{"compound": "Mg₂Ga₂S₅", "space_group": "P3̄m1", "system": "-2% (0001) biaxial strain", "method": "r2SCAN+D3(BJ)", "strain energy [meV per atom]": 8.535, "half-trace of the in-plane stress tensor (compression negative) [GPa]": -3.421}
{"compound": "BeCdHgSe₃", "space_group": "Cm", "method": "hybrid DFT (HSE06)", "a-axis length [Å]": 13.61, "b [Å]": 4.054, "cell parameter along the c axis [Å]": 5.916, "mass per unit volume [g/cm^3]": 6.309, "nearest-neighbor distance averaged over all atoms [Å]": 2.378, "conventional-cell β [degrees]": 115.7}
{"compound": "Mg2Hf2Zr", "space_group": "I4/mmm", "method": "PET-OMat-S (machine-learned potential)", "remark": "without LO-TO splitting", "highest Γ-point phonon frequency [cm-1]": 243}
{"compound": "CoNi₂Cu₃Al₆", "space_group": "Pm", "system": "+3% (001) biaxial strain", "method": "DFT (PBEsol)", "mean atomic volume [Å³/atom]": 12.6}
{"compound": "beta-beryllia", "system": "under biaxial strain of +3% in the (100) plane, other dimensions fixed", "method": "DFT (PBEsol)", "electron effective mass [m0]": 0.54}
{"compound": "SrAg₂SnS₃Se", "space_group": "P1", "method": "DFT (PBEsol)", "formation energy [eV atom⁻¹]": -0.72}
{"compound": "Y₃Sc₃C₂", "space_group": "C2/m", "system": "C2/m ordered phase, 61% dissimilar pairs", "method": "DFT (r2SCAN)", "formation energy [eV atom⁻¹]": -0.34}
{"compound": "Sm₂NiZnO₆", "space_group": "C2/m", "method": "DFT (r2SCAN)", "net spin moment [μ_B/atom]": 1.00}
{"compound": "germanium tetrahydride", "space_group": "I4̄3m", "system": "at 1 GPa", "method": "r2SCAN+D3(BJ)", "remark": "doubtful", "directional harmonic mean hole mass ⟨1/mh*⟩⁻¹ [m0]": 0.936}
{"compound": "Fe₃AlB₄", "space_group": "Pmmm", "method": "DFT (PBEsol)", "mass per unit volume [g/cm^3]": 5.983, "nearest-neighbor distance averaged over all atoms [Å]": 1.950, "a-axis length [Å]": 2.757, "b [Å]": 2.946, "cell parameter along the c axis [Å]": 8.125, "first-shell ⟨d⟩ at the Fe site [Å]": 2.165}
{"compound": "SrCa₃Cu₄", "space_group": "P3m1", "method": "r2SCAN+rVV10", "DOS near EF (about ±0.2 eV) [states/eV per atom]": 0.516}
{"compound": "ZnScAlSe2Te2", "space_group": "C2", "method": "WC", "remark": "doubtful: it includes the strain energy of another functional's geometry", "formation energy [eV atom⁻¹]": -0.74}
{"compound": "MgZr₄N₅", "space_group": "Immm", "system": "-1.5% (001) biaxial strain", "method": "DFT (PBEsol)", "mean atomic volume [Å³/atom]": 11.3}
{"compound": "Ta₄Re", "space_group": "I4/m", "system": "at 15 GPa", "method": "DFT (PBEsol)", "mean atomic volume [Å³/atom]": 16.0}
{"compound": "10H-zinc sulphide", "method": "MACE-MPA-0 (machine-learned potential)", "mean atomic volume [Å³/atom]": 20.2, "measured": "volume 19.76 Å³/atom (10-layer polytype, diffraction)"}
{"compound": "YCuSe₂", "space_group": "C2/m", "method": "DFT (PBEsol)", "remark": "doubtful", "total (electronic + ionic) dielectric constant": 16.4}
{"compound": "Ba₂SnO₂S₂", "space_group": "P2₁/m", "method": "SevenNet-0 (machine-learned potential)", "mean atomic volume [Å³/atom]": 24.5}
{"compound": "B2 TiPd", "space_group": "Pm3̄m", "system": "at 2.5 GPa", "method": "MACE-MPA-0 (machine-learned potential)", "mean atomic volume [Å³/atom]": 15.8, "measured": "TiPd (Pm-3m) at ambient pressure: volume 16.08 Å³/atom (diffraction)"}
{"compound": "TiSnPtTe₆", "space_group": "Cm", "system": "-1.2% (010) biaxial strain", "method": "DFT-LDA", "DOS near EF (about ±0.2 eV) [states/eV per atom]": 0.342}
{"compound": "Sc₂TaNbO₈", "space_group": "Pnc2", "system": "+1.2% (001) biaxial strain", "method": "DFT (r2SCAN)", "d_max from Nb to its first coordination shell [Å]": 2.157, "relative change in the (001) interplanar spacing [%]": -0.979}
{"compound": "WAlO₄", "space_group": "Cm", "method": "PET-MAD-S 1.6 (machine-learned potential)", "configurational energy (C2/m ordering taken as zero) [meV per atom]": 131.9}
{"compound": "Cu₂PtNiAl₄", "space_group": "Fmm2", "method": "MACE-MPA-0 (machine-learned potential)", "K0 [GPa]": 151}
{"compound": "Mn₃Sb", "space_group": "Cmcm", "system": "at the lattice parameters of Mn₃As", "method": "DFT (PBEsol)", "net spin moment [μ_B/atom]": 0.80}
{"compound": "ScWNi", "space_group": "Imma", "method": "MACE-MPA-0 (machine-learned potential)", "K0 [GPa]": 150}
{"compound": "chalcopyrite zinc silicon arsenide", "space_group": "I4̄2d", "method": "N12", "directional harmonic mean hole mass ⟨1/mh*⟩⁻¹ [m0]": 0.160}
{"compound": "Fe₃As", "space_group": "P6₃/mmc", "system": "parallel (FM) spin order", "method": "WC", "theoretical band-gap energy [eV]": 0.00}
{"compound": "NaVS₂", "space_group": "R3m", "method": "DFT-LDA", "remark": "not the ground state", "net spin moment [μ_B/atom]": 0.49}
{"compound": "Cd₃GeO", "space_group": "Pm3̄m", "method": "AM05", "remark": "doubtful: it includes the strain energy of another functional's geometry", "formation energy [eV atom⁻¹]": -0.02}
{"compound": "Au6Ge5", "space_group": "C2/m", "method": "hybrid DFT (HSE06)", "remark": "doubtful: it includes the strain energy of another functional's geometry", "formation energy [eV atom⁻¹]": 0.15}
{"compound": "SnPbSeTe", "space_group": "Pmmm", "system": "at 2 GPa", "method": "DFT (PBEsol)", "mean atomic volume [Å³/atom]": 28.9}
{"compound": "CdSnBi₂", "space_group": "P4/mmm", "method": "PET-OMat-S (machine-learned potential)", "minimum optical phonon frequency ω_min at the Γ point (imaginary modes negative) [cm-1]": 34.05}
{"compound": "AgAlSiTe₄", "space_group": "I4̄", "method": "SCAN+rVV10", "theoretical band-gap energy [eV]": 1.33}